Calculated properties

Task: estimate the SevenNet-0 (machine-learned potential) result for CoVTe4 in Cmmm (remark: without LO-TO splitting).
Answer: highest phonon wavenumber at q = 0 (without LO–TO splitting) 181 cm^-1

Task: estimate the LDA result for tetragonal strontium titanium oxide in I4/mcm.
Answer: computed E_gap 1.8 eV
Experiment gives it a band gap of 3.26 eV (perovskite, single crystal, 3 K, optical absorption).